Calculated properties

Within r2SCAN+rVV10, AgB in P63/mmc, #194 is found to have a volume of 12.7 Å³/atom.

Sn in Fm-3m, #225 ([111] axis strained uniaxially by +1.2%) was studied in DFT-r2SCAN, where its density of states within about 0.2 eV of the Fermi level equals 0.500 states/eV per atom and its mean Fermi velocity equals 16.02 10⁵ m/s.

Experiment gives Si3N4 (P63) a formation enthalpy of -828 kJ/mol (powder, 298.15 K, fluorine combustion calorimetry). willemite-II Si3N4 was studied in rSCAN (remark: doubtful: it includes the strain energy of another functional's geometry), where its energy of formation equals -1.24 eV/atom.

spinel VMg2O4 was studied in DFT (LDA), where its volume equals 10.0 Å³/atom.

ordered Ge0.5Si0.5O2 in C2, #5 was studied in DFT-PBE, where its shortest distance from Ge to its first shell of neighbours equals 1.742 Å and its longest distance from Ge to its first shell of neighbours equals 1.759 Å.

ordered Sn0.25Si0.75O2 in P-4, #81 (keeping the GeSi3O8 lattice) was studied in PBE0, where its computed band gap equals 6.57 eV.

BiAlPb2O6 in Fm-3m, #225 (at p = 4 GPa) was studied in DFT-r2SCAN, where its mean electron mass equals 0.26 m_e.

WTaC2 in R-3m, #166 was studied in MACE-MPA-0 (machine-learned potential), where its energy of formation equals -0.21 eV/atom.

Mo2NbTi in Imm2, #44 was studied in PET-OMat-S (machine-learned potential), where its bulk modulus equals 187 GPa.

As measured, CdS (P63mc) has a shear modulus of 15 GPa. As measured, CdS (hexagonal, P63mc) has a Young's modulus of 42 GPa (polycrystal, 293 K). Within DFT-r2SCAN, rock-salt CdS in Fm-3m is found to have a shear modulus (Hill average) of 38.62 GPa, a Young's modulus (Hill average) of 100.2 GPa, an elastic constant C11 of 137.7 GPa, an elastic constant C12 of 55.15 GPa and an elastic constant C44 of 36.94 GPa.

Within DFT-r2SCAN, ZnCd2NiMg2 in F222, #22 is found to have a computed band gap of 0.00 eV.

ordered Cu3Al0.5Ga0.5 in Pmm2, #25 was studied in DFT-PBEsol, where its density equals 8.258 g/cm³, its mean distance to the nearest neighbour equals 2.559 Å, its lattice constant a equals 4.175 Å, its lattice constant b equals 5.143 Å, its lattice constant c equals 4.476 Å and its mean distance from the Ga site to its 12 nearest neighbours equals 2.573 Å.

Experiment gives unstrained C (diamond, Fd-3m) a smallest direct gap of 7.3 eV (Γ25'v to Γ15c). cubic diamond (C) (+3% (001) biaxial strain, out-of-plane dimension fixed) was studied in GW (G0W0@PBE), where its computed smallest direct gap equals 6.660 eV.

Zn4WO7 in F-43m was studied in HSE06@PBE, where its computed smallest direct gap equals 4.796 eV.

Within DFT-PBEsol, VTaIn2O8 in Amm2, #38 ([010] axis strained uniaxially by +1.2%) is found to have a lattice constant a of 6.633 Å, a lattice constant b of 5.972 Å, a lattice constant c of 8.599 Å, a density of 5.748 g/cm³, a mean distance to the nearest neighbour of 1.833 Å and a shortest distance from Ta to its first shell of neighbours of 1.809 Å.

Within DFT-PBE, a sheet of HfSnSe2Te2 is found to have a work function of 5.49 eV.

ordered Ba0.5Ca0.5FBr in R3m, #160 was studied in DFT-PBE (remark: doubtful: it includes the strain energy of another functional's geometry), where its energy of formation equals -2.97 eV/atom.

ordered InBr0.5I0.5 in Cm, #8 was studied in DFT (LDA), where its volume equals 31.0 Å³/atom.

TiZrBiLiO6 in Cm, #8 was studied in MACE-MPA-0 (machine-learned potential), where its lowest optical phonon at the zone centre (negative if imaginary) equals 57.75 cm⁻¹.

FeCo2PtAl8 in P4/mmm (at 4 GPa) was studied in EAM (force field), where its volume equals 16.3 Å³/atom.

Co8Ta3Ti in P3m1, #156 was studied in DFT-PBEsol, where its volume equals 12.1 Å³/atom.

calcite LuBO3 in R-3c, #167 ((0001) biaxial strain, ε = -1%) was studied in DFT-r2SCAN, where its computed band gap equals 5.63 eV.

Within MACE-MPA-0 (machine-learned potential), ZrFe2SrO6 in Imm2, #44 ((001) biaxial strain, ε = +1%) is found to have a volume of 12.2 Å³/atom.

Within r2SCAN+D3(BJ), a free-standing 2D crystal of HgGeTe2 (+2.4% in-plane biaxial strain) is found to have a computed band gap of 0.20 eV.